First-principles data

LAK predicts that Ta3Nb5N8 (Imm2) (-1.2% axial strain in the [001] direction) has a density of states within about 0.4 eV of the Fermi level of 0.151 states/eV per atom.

SevenNet-0+D3(BJ) (machine-learned potential) predicts that InSbSTe2 (R3m) has a lowest optical phonon at the zone centre (negative if imaginary) of 33.87 cm⁻¹.

HSE06@PBE gives HfO2 (Pca21) (-2.4% biaxial strain in the (001) plane) a calculated smallest direct gap of 6.330 eV. As measured, unstrained HfO2 (monoclinic, P21/c) has a smallest direct gap of 5.61 eV (powder, 300 K, diffuse reflectance).

LDA predicts that ZrSiC2 (P3m1) has a calculated smallest direct gap of 0.640 eV.